{"compound": "sodium manganese chloride (NaMn₂Cl₆)", "space_group": "#12", "method": "r2SCAN+U", "magnetic polarization J [T]": 0.49}
{"compound": "Sc₄Mg intermetallic", "space_group": "#87", "method": "r²SCAN", "magnetic polarization J [T]": 0.29, "spin polarisation P(EF) [%]": 4}
{"compound": "potassium lithium cerium iodide (KLi₂CeI₆)", "space_group": "#146", "method": "r2SCAN+U", "magnetic polarization J [T]": 0.030}
{"compound": "cesium silver cerium chloride (CsAg₂CeCl₆)", "space_group": "#148", "method": "r2SCAN+U", "magnetic polarization J [T]": 0.034}
{"compound": "yttrium iron cobalt silicide (Y₂Fe₃CoSi₄)", "space_group": "#115", "method": "r²SCAN", "magnetic polarization J [T]": 0.35, "spin polarisation P(EF) [%]": -4}
{"compound": "Np2O2BrCl", "space_group": "P4mm", "method": "r2SCAN+U", "magnetic polarization J [T]": 0.79}
{"compound": "lanthanum palladium oxide (La₂PdO₅)", "space_group": "#87", "method": "r²SCAN", "magnetic polarization J [T]": 0.19, "spin polarisation P(EF) [%]": -99}
{"compound": "Mn3OF5", "space_group": "C2/m", "method": "r2SCAN+U", "magnetic polarization J [T]": 1.47, "spin polarisation P(EF) [%]": 100}
{"compound": "VNi₅Pt₆ intermetallic", "space_group": "#65", "method": "r²SCAN", "magnetic polarization J [T]": 0.33, "spin polarisation P(EF) [%]": -56}
{"compound": "thallium manganese iodide (Tl₆MnI₈)", "space_group": "#162", "method": "r2SCAN+U+rVV10", "magnetic polarization J [T]": 0.098}
{"compound": "Os₂O₃F₇", "space_group": "#14", "method": "r2SCAN+rVV10", "magnetic polarization J [T]": 0.11}
{"compound": "Ni₅Ir intermetallic", "space_group": "#189", "method": "r²SCAN", "magnetic polarization J [T]": 0.80, "spin polarisation P(EF) [%]": -74}
{"compound": "NiRhPt₂ intermetallic", "space_group": "#65", "method": "r²SCAN", "magnetic polarization J [T]": 0.36, "spin polarisation P(EF) [%]": -19}
{"compound": "potassium mercury fluoride (K₂Hg₂F₇)", "space_group": "#65", "method": "r²SCAN", "magnetic polarization J [T]": 0.064, "spin polarisation P(EF) [%]": -100}
{"compound": "LiAmSe2", "space_group": "R-3m", "method": "r²SCAN", "magnetic polarization J [T]": 0.72, "spin polarisation P(EF) [%]": 100}
{"compound": "RbIn2NpCl6", "space_group": "R3", "method": "r2SCAN+rVV10", "magnetic polarization J [T]": 0.14}
{"compound": "lithium indium uranium bromide (LiInUBr₆)", "space_group": "#163", "method": "r2SCAN+U", "magnetic polarization J [T]": 0.074}
{"compound": "Ba4YNp3O12", "space_group": "C2/m", "method": "r²SCAN", "magnetic polarization J [T]": 0.069}
{"compound": "Eu₆SbO₁₂", "space_group": "#148", "method": "r²SCAN", "magnetic polarization J [T]": 1.51, "spin polarisation P(EF) [%]": 100}
{"compound": "rubidium magnesium chromium fluoride (Rb₂MgCrF₆)", "space_group": "#139", "method": "r2SCAN+U", "magnetic polarization J [T]": 0.33}
{"compound": "rubidium molybdenum fluoride (Rb₃MoF₇)", "space_group": "#8", "method": "r2SCAN+U", "magnetic polarization J [T]": 0.12}
{"compound": "barium bismuth phosphide (Ba₈BiP₄)", "space_group": "#12", "method": "r2SCAN+rVV10", "magnetic polarization J [T]": 0.017, "spin polarisation P(EF) [%]": 67}
{"compound": "antiperovskite Fe3RhN", "space_group": "Pm-3m", "method": "r²SCAN", "magnetic polarization J [T]": 1.98, "spin polarisation P(EF) [%]": -78, "expt.": "net moment 1.66 μB/atom (from the saturation magnetisation)"}
{"compound": "GdSiBO5", "space_group": "P31", "method": "r²SCAN", "magnetic polarization J [T]": 0.95}